Crystal	Space group	System	Method	Result	measured
cubic Li₂HgSn	F4̄3m	-	PET-MAD-S 1.6 (machine-learned potential)	average volume per atom 19 A^3/atom	-
RbLiGe2	Imm2	-	GGA-PBEsol	average volume per atom 39 A^3/atom	-
rhombohedral ZrMoC₂	R3̄m	-1.2% [0001] uniaxial strain	LDA	average volume per atom 11 A^3/atom	-
orthorhombic MgZnSnSe₄	Ama2	-	GGA-PBEsol	average volume per atom 26 A^3/atom	-
orthorhombic MgY₂NiLi	Cmmm	-	GGA-PBEsol	mass density 3.946 g/cc; average distance from each atom to its closest neighbor 2.771 angstrom; unit-cell edge length a 11.06 angstrom; cell length b 11.24 angstrom; unit-cell edge length c 3.625 angstrom; mean distance between the lithium site and the 9 closest atoms 3.136 angstrom	-
Nb2CS2	-	sheet, +3% uniaxial strain along a shortest lattice vector, other dimensions held	GGA-PBE	E_vac − E_F 5.6 eV	-
trigonal Cu₄Sc₃GaO₈	P3̄m1	-	GGA-PBEsol	average volume per atom 12 A^3/atom	-
cubic Zr₄Co₇Ge₆	Im3̄m	-	GGA-PBE	highest spin magnetic moment among all atomic sites 0.000 Bohr magnetons	-
monoclinic silica (SiO₂)	C2/c	-1.6% [001] uniaxial strain	GGA-PBEsol	unit-cell edge length a 8.939 angstrom; cell length b 4.913 angstrom; unit-cell edge length c 8.741 angstrom; mass density 2.247 g/cc; average distance from each atom to its closest neighbor 1.615 angstrom; minimum distance from Si to its nearest neighbors 1.609 angstrom	unstrained SiO2 (amorphous, fused quartz glass): density 2.2 g/cm³ (293 K)
monoclinic GaAl₂BAs₄	Cm	+0.8% [100] uniaxial strain	GGA-PBEsol	average volume per atom 20 A^3/atom	-
monoclinic TiTaRu₂	P2/m	-	PET-OMat-S (machine-learned potential)	frequency of the lowest Γ-point optical mode (negative values denote imaginary frequencies) 53.82 cm-1	-
tetragonal Cd₂MgN₂	I4/mmm	-	MACE-MPA-0 (machine-learned potential)	C44 10.88 GPa	-
zinc-blende BeSe	F-43m	-1% uniaxial strain along [110]	MS2	theoretical band-gap energy 3.0 eV	unstrained BeSe (adamantine, F-43m): band gap 4.3 eV (300 K)
HfSiC2	R3m	+2% biaxial strain in the (0001) plane, other dimensions held	GGA-PBE	theoretical band-gap energy 1.3 eV	-
orthorhombic CsTlP₂S₆	Imm2	biaxial ε_∥ = -1.2%, (100) plane	GGA-PBEsol	elastic strain energy 0.932 meV/atom; direction-averaged in-plane stress σ_ip (positive for tension) -0.404 GPa	-
rhombohedral MgZnO₂	R3̄m	+1.5% [0001] uniaxial strain	GGA-PBE	elastic strain energy 1.716 meV/atom; uniaxial stress σ (positive in tension) 3.959 GPa	-
tetragonal BiOBr	P4/nmm	-	PBE+D3(BJ)	electron band mass 0.40 m_0	-
tetragonal gamma-lithium aluminate	-	biaxial ε_∥ = -1.6%, (001) plane	GGA-PBEsol	out-of-plane strain ε_⊥ for the (001) orientation 1.420 %	-
rhombohedral indium phosphide (InP)	R3̄m	-	RPBE+D3	average volume per atom 26 A^3/atom	InP (F-43m): volume 25.27 Å³/atom (diffraction)
tetragonal VMo₄Si₁₀	I4/mmm	+1.6% [001] uniaxial strain	GGA-PBEsol	average lateral strain -0.292 %	-
BaSrAu10	P6/mmm	-0.8% uniaxial strain along [0001]	PET-MAD-S 1.6 (machine-learned potential)	average volume per atom 22 A^3/atom	-
trigonal Zn₂PCl	P3m1	-	r²SCAN	average volume per atom 22 A^3/atom	-
ScNbH2	Pmmm	-	GGA-PBEsol	enthalpy of formation -0.4 eV atom⁻¹	-
ilmenite CdSnO3	R-3	+3% biaxial strain in the (11-20) plane	GGA-PBEsol	average volume per atom 13 A^3/atom	-